As measured, LaGaO3 (R-3c) has a volume of 11.91 Å³/atom (diffraction). GGA-PBE gives rhombohedral perovskite LaGaO3 a volume of 12 Å³/atom.
GGA-PBE predicts that NdOs2B2 [Fddd] has a volume of 15 Å³/atom.
r²SCAN gives Sr2Pb2SmCu3O8 [P4/mmm] a formation energy of -1.9 eV/atom.
r²SCAN predicts that Ca2BC2N2(CN) [Imm2] has a volume of 15 Å³/atom.